cubic K-Ba compound KBa (space group Pm-3m) was studied in DFT-LDA, where its volume equals 59.8 Å³/atom. Within r2SCAN meta-GGA, tetragonal Lu-Pd-Pb compound Lu₂Pd₂Pb (100) (space group P4/mbm) (3.8 Å film) is found to have a work function of 3.71 eV. A 2D sheet of monoclinic ordered Bi₂S₁.₅Te₁.₅ (space group C2/m) (2 layers) was studied in HSE06 hybrid DFT, where its ionization energy equals 5.34 eV. KO3Br (space group R3m) was studied in r2SCAN meta-GGA, where its mean electronic relative permittivity equals 2.757, its long-wavelength refractive index (mean over directions) equals 1.661 and its birefringence (extraordinary less ordinary index) equals -0.133. Experimentally, it has a refractive index of 1.678 (powder, at 589 nm, in the basal plane, grain immersion).